{"compound": "ordered Hf₀.₅Zr₀.₅NI", "space_group": "Pmm2", "method": "r2SCAN+D4", "cell volume per atom [Å³/atom]": 24.4}
{"compound": "ScRbCl₂F₂", "space_group": "P4/mmm", "method": "DFT (r2SCAN)", "cell volume per atom [Å³/atom]": 23.4}
{"compound": "Ta₂Se", "space_group": "P4/nmm", "method": "optB86b-vdW", "cell volume per atom [Å³/atom]": 18.9, "experiment": "volume 18.67 Å³/atom (diffraction)"}
{"compound": "Cu₃RbBr₂Cl₂", "space_group": "C2", "method": "DFT (r2SCAN)", "cell volume per atom [Å³/atom]": 26.5}
{"compound": "RbLiSe", "space_group": "P4/nmm", "method": "DFT (r2SCAN)", "cell volume per atom [Å³/atom]": 26.6}
{"compound": "plumbous oxide", "space_group": "P2₁3", "method": "DFT (r2SCAN)", "cell volume per atom [Å³/atom]": 19.8, "experiment": "PbO (P4/nmm): volume 19.83 Å³/atom (295 K, diffraction)"}
{"compound": "Zn₃SeS₂", "space_group": "R3m", "method": "DFT (r2SCAN)", "cell volume per atom [Å³/atom]": 20.6}
{"compound": "BiRbCl₂F₂", "space_group": "P2₁/m", "method": "r2SCAN+rVV10", "cell volume per atom [Å³/atom]": 25.4}
{"compound": "K2AuC6", "space_group": "P-3m1", "method": "r2SCAN+rVV10", "cell volume per atom [Å³/atom]": 17.0}
{"compound": "NpLa₄S₅", "space_group": "I4/m", "method": "DFT (r2SCAN)", "cell volume per atom [Å³/atom]": 25.0}
{"compound": "aluminium tetraoxycarbide", "space_group": "Cmc2₁", "method": "DFT (r2SCAN)", "cell volume per atom [Å³/atom]": 12.4, "experiment": "volume 12.46 Å³/atom (diffraction)"}
{"compound": "CsBiI₄O₁₂", "space_group": "Cc", "method": "r2SCAN+rVV10", "cell volume per atom [Å³/atom]": 16.9}
{"compound": "Na2Ag2Br3Cl", "space_group": "P4/mmm", "method": "DFT (r2SCAN)", "cell volume per atom [Å³/atom]": 24.2}
{"compound": "Li₈GeO₆", "space_group": "P31m", "method": "hybrid DFT (HSE06)", "cell volume per atom [Å³/atom]": 9.0, "experiment": "Li8GeO6 (P63cm): volume 9.37 Å³/atom (diffraction)"}
{"compound": "SnBiSbO₆", "space_group": "P312", "method": "hybrid DFT (HSE06)", "cell volume per atom [Å³/atom]": 13.7}
{"compound": "PbNiC₄N₄", "space_group": "P2/c", "method": "r2SCAN+rVV10", "cell volume per atom [Å³/atom]": 16.6}
{"compound": "Li2MgCl4", "space_group": "Cmc21", "method": "DFT (PBEsol)", "cell volume per atom [Å³/atom]": 23.5}
{"compound": "AgBr₄", "space_group": "R3̄m", "method": "vdW-DF3-opt2", "cell volume per atom [Å³/atom]": 29.9}
{"compound": "calcia", "space_group": "P6₃/mmc", "method": "r2SCAN+rVV10", "cell volume per atom [Å³/atom]": 13.7, "experiment": "CaO (Fm-3m): volume 13.97 Å³/atom (293 K, diffraction)"}
{"compound": "LaN₃", "space_group": "C2/m", "method": "DFT (PBE)", "cell volume per atom [Å³/atom]": 14.5}
{"compound": "AlBe₂B₂", "space_group": "I4/mmm", "method": "DFT (r2SCAN)", "cell volume per atom [Å³/atom]": 8.2}
{"compound": "ordered Hg₀.₅Zn₀.₅BeTe₂", "space_group": "I4̄", "method": "r2SCAN+rVV10", "cell volume per atom [Å³/atom]": 26.4}
{"compound": "CdBaOTe", "space_group": "Cmc2₁", "method": "DFT (r2SCAN)", "cell volume per atom [Å³/atom]": 29.1}
{"compound": "AgPt₂B", "space_group": "P6̄m2", "method": "DFT (r2SCAN)", "cell volume per atom [Å³/atom]": 13.9}